Simulation summary

Compound & Space group & System & Functional & Computed electronic band gap [eV] & experiment \\
\hline
ZrNb2ReS8 & P3m1 & - & vdW-DF & 0.00 & - \\
LaScSb & P4/nmm & - & r2SCAN & 0.00 & - \\
Ge3As4 & Fd-3m & - & LAK & 0.00 & - \\
O₆PbRuSc₂ & R3 & - & PBEsol+DMFT & 0.33 & - \\
AlGaO₂S₂Zn & C2 & +1% biaxial strain in the (001) plane & HSE06 & 2.50 & - \\
Al₂Cs₂N₂S & C2/m & - & PBEsol+D3(BJ) & 1.29 & - \\
GaN₆Sc₅ & Pmmm & - & TPSSh & 0.98 & - \\
CoW₃ & Pm3̄n & - & MS1 & 0.00 & - \\
wolframite-type NbO₄Sc & - & +3% biaxial strain in the (001) plane & HSE06 & 5.08 & NbO4Sc (P2/c): optical gap = 4.8 eV (from a fit with excitons, not a Tauc plot, at room temperature, by diffuse reflectance, on a powder) \\
N₃W₂Zr & R32 & - & OFR2 & 0.00 & - \\
LiMoTa₂ & P4/mmm & - & r2SCAN & 0.00 & - \\
BiIn₂SbSe₄ & P2/m & - & HSE06 & 0.00 & - \\